DFT results

alpha-Ti (space group #194) / GFN1-xTB (tight binding) / shear modulus (Hill average) 56.00 GPa / Young's modulus (Hill average) 150.0 GPa / energy relative to the fcc structure 13.11 meV/atom [observed: shear modulus 44.8 GPa (polycrystal, annealed), Young's modulus 115.7 GPa (isotropic)]
Be<sub>2</sub>CdTe<sub>3</sub> (space group #21) / DFT-PBEsol / volume 23.3 Å³ per atom
Pd<sub>2</sub>IrCo<sub>2</sub>Si<sub>5</sub> (space group #99), at 9 GPa / DFT-PBEsol / density of states within about 0.2 eV of the Fermi level 0.545 states/eV per atom
YTaPt2 (space group Amm2) / SevenNet-0 (machine-learned potential) (remark: without LO-TO splitting) / highest zone-center phonon frequency 169 cm⁻¹
Mn<sub>2</sub>AgLiO<sub>4</sub> (space group #10), on the lattice of LiAgNi2O4 / DFT-PBE / net magnetic moment 0.94 μB per atom
GeSiO4 (space group P21/c) / rigid-ion Morse (force field) / volume 8.9 Å³ per atom
CaCN<sub>2</sub> (space group #166), +1.5% shear strain between [0001] and [1-100] / DFT-PBE (remark: without LO-TO splitting) / highest zone-center phonon frequency 2050 cm⁻¹ [observed: unstrained CaCN2 (R-3m): highest zone-centre phonon 2031 cm⁻¹ (powder, IR absorption)]
In2CuSn (space group C2/m), at 0.5 GPa / TPSS / volume 22.1 Å³ per atom